Within PBEsol, WPtHg (space group P4/nmm) (on the lattice of WPtAg) is found to have a computed E_gap of 0.00 eV.
In experiments on unstrained GaTaO4 (P2/c), the band gap is 4.61 eV (powder, diffuse reflectance). GaTaO4 (gallium tantalate) (space group Cmmm, No. 65) (uniaxially strained by +1% along [100]) was studied in r2SCAN, where its computed E_gap equals 2.44 eV.
Within LDA, Zn2HgCdSe4 (space group P-42m, No. 111) (remark: doubtful: the gap is so narrow that the bands may be crossed or inverted) is found to have a computed E_gap of 0.09 eV.
MgAgPdZn (space group F-43m) (on the lattice of MgRhPdZn) was studied in HSE06, where its computed E_gap equals 0.00 eV.
In the lab, Ti3C2Ge (P63/mmc) shows a band gap of 0 eV (MAX phase, a metal, no gap). Within HSE06, Ti3C2Ge MAX phase is found to have a computed E_gap of 0.00 eV.
Nb2Se5 (space group Fdd2, No. 43) was studied in sX-LDA, where its computed E_gap equals 0.00 eV.
LiRbTe (space group F-43m) was studied in r²SCAN+rVV10, where its computed E_gap equals 2.54 eV.
Within MS-PBEl, MgSrBa (space group Imma, No. 74) is found to have a computed E_gap of 0.00 eV.
Within HSE06, CuMg5 (space group P-62m, No. 189) is found to have a computed E_gap of 0.00 eV.
AsSe3S2F (space group P1, No. 1) was studied in rVV10, where its computed E_gap equals 0.90 eV.
Within LDA, WRu3Si4 (space group R3) (on the lattice of WRu3Ge4) is found to have a computed E_gap of 0.00 eV.
Within LDA, BaSrCdF6 (space group Imm2) is found to have a computed E_gap of 4.48 eV.
Within PBEsol, CrTi4 (space group I4/m, No. 87) ((001) in-plane biaxial strain of -3%) is found to have a computed E_gap of 0.00 eV.
NiSrF6 (space group R-3, No. 148) was studied in evGW0@r²SCAN, where its computed E_gap equals 6.38 eV.
PtSnSe4 (space group P2/m, No. 10) was studied in HSE03, where its computed E_gap equals 0.00 eV.
Within vdW-DF-C09, Ru4Mo3Nb (space group P-6m2, No. 187) is found to have a computed E_gap of 0.00 eV.